{"formula": "HfO6Sr2Zr", "sg": "#123", "case": "at 5 GPa", "xc": "BLYP", "remark": "doubtful", "directional harmonic mean hole mass ⟨1/mh*⟩⁻¹ [m_e]": 1.302}
{"formula": "Pb2HfTiO6", "sg": "P4mm", "xc": "mBJ", "directional harmonic mean hole mass ⟨1/mh*⟩⁻¹ [m_e]": 0.594}
{"formula": "Li2NbO6Ta", "sg": "#5", "xc": "r2SCAN", "remark": "doubtful", "directional harmonic mean hole mass ⟨1/mh*⟩⁻¹ [m_e]": 1.466}
{"formula": "Hf2O6PbSr", "sg": "#25", "xc": "PBE", "remark": "doubtful", "directional harmonic mean hole mass ⟨1/mh*⟩⁻¹ [m_e]": 1.737}
{"formula": "CaCd2P2", "sg": "#164", "case": "at 1.5 GPa", "xc": "r2SCAN", "directional harmonic mean hole mass ⟨1/mh*⟩⁻¹ [m_e]": 0.213}
{"formula": "HgS4Zn3", "sg": "#8", "xc": "PBEsol", "directional harmonic mean hole mass ⟨1/mh*⟩⁻¹ [m_e]": 0.361}
{"formula": "GeO6Si2", "sg": "#21", "case": "+2% biaxial strain in the (001) plane", "xc": "PBE", "remark": "doubtful", "directional harmonic mean hole mass ⟨1/mh*⟩⁻¹ [m_e]": 2.857, "E_strained − E_unstrained [meV/atom]": 4.059}
{"formula": "AlGaP2", "sg": "#115", "case": "-3% biaxial strain in the (001) plane, other dimensions held", "xc": "PBEsol", "directional harmonic mean hole mass ⟨1/mh*⟩⁻¹ [m_e]": 0.297, "E_strained − E_unstrained [meV/atom]": 24.13, "mean in-plane stress (negative in compression) [GPa]": -6.641}
{"formula": "CaGe2O5", "sg": "P-1", "case": "+1.5% uniaxial strain along [010]", "xc": "revPBE+D3(BJ)", "remark": "doubtful", "directional harmonic mean hole mass ⟨1/mh*⟩⁻¹ [m_e]": 2.935}
{"formula": "orthorhombic GeS", "sg": "#62", "case": "-1% biaxial strain in the (100) plane", "xc": "rev-vdW-DF2", "directional harmonic mean hole mass ⟨1/mh*⟩⁻¹ [m_e]": 0.457, "E_strained − E_unstrained [meV/atom]": 1.623, "mean in-plane stress (negative in compression) [GPa]": -1.114, "observed": "unstrained GeS (orthorhombic layered, Pnma): hole mass = 2.44 m_e (along c, 77 K, ARPES)"}
{"formula": "LaN2OTa", "sg": "#69", "case": "+2% uniaxial strain along [010], other dimensions held", "xc": "PBEsol", "remark": "doubtful", "directional harmonic mean hole mass ⟨1/mh*⟩⁻¹ [m_e]": 0.299}
{"formula": "Ga2AlBN4", "sg": "Pm", "xc": "PBEsol", "directional harmonic mean hole mass ⟨1/mh*⟩⁻¹ [m_e]": 0.609}
{"formula": "cubic perovskite Br3GeRb", "xc": "WC", "remark": "doubtful: the gap is so narrow that the bands may be inverted", "directional harmonic mean hole mass ⟨1/mh*⟩⁻¹ [m_e]": 0.025}
{"formula": "Cd2MgTe4Zn", "sg": "#8", "xc": "PBE+D3(BJ)", "directional harmonic mean hole mass ⟨1/mh*⟩⁻¹ [m_e]": 0.260}
{"formula": "WMoS2Se2", "sg": "P3m1", "xc": "LDA", "directional harmonic mean hole mass ⟨1/mh*⟩⁻¹ [m_e]": 0.759}
{"formula": "Al6InSb7", "sg": "#160", "case": "on the lattice of InGa6Sb7", "xc": "PBE", "directional harmonic mean hole mass ⟨1/mh*⟩⁻¹ [m_e]": 0.179}
{"formula": "GeN4Pb2Zr", "sg": "#8", "case": "at 5 GPa", "xc": "PBEsol", "directional harmonic mean hole mass ⟨1/mh*⟩⁻¹ [m_e]": 0.714}
{"formula": "H4KN2Rb", "sg": "#6", "case": "+1.5% uniaxial strain along [100], other dimensions held", "xc": "LDA", "remark": "doubtful", "directional harmonic mean hole mass ⟨1/mh*⟩⁻¹ [m_e]": 1.460}
{"formula": "HfO8Si2Sn", "sg": "#156", "case": "on the lattice of SnGeSi2O8", "xc": "PBE", "directional harmonic mean hole mass ⟨1/mh*⟩⁻¹ [m_e]": 2.224}
{"formula": "O2Zr", "sg": "#12", "xc": "optB88-vdW", "remark": "doubtful", "directional harmonic mean hole mass ⟨1/mh*⟩⁻¹ [m_e]": 3.304}
{"formula": "wurtzite-derived GeMgN2", "case": "+3% uniaxial strain along [010]", "xc": "PBEsol", "directional harmonic mean hole mass ⟨1/mh*⟩⁻¹ [m_e]": 0.549, "E_strained − E_unstrained [meV/atom]": 5.732, "uniaxial stress (+ tensile, − compressive) [GPa]": 5.234}
{"formula": "W2Mo2S5Se3", "case": "sheet, +2.4% uniaxial strain in its plane, at right angles to a shortest lattice vector", "xc": "PBEsol", "remark": "doubtful", "directional harmonic mean hole mass ⟨1/mh*⟩⁻¹ [m_e]": 0.511}
{"formula": "K2Li2Se3Te", "sg": "#156", "case": "at 0.5 GPa", "xc": "PBE+D3(BJ)", "directional harmonic mean hole mass ⟨1/mh*⟩⁻¹ [m_e]": 0.993}
{"formula": "O5SbTa", "sg": "#47", "xc": "PBEsol", "directional harmonic mean hole mass ⟨1/mh*⟩⁻¹ [m_e]": 1.442}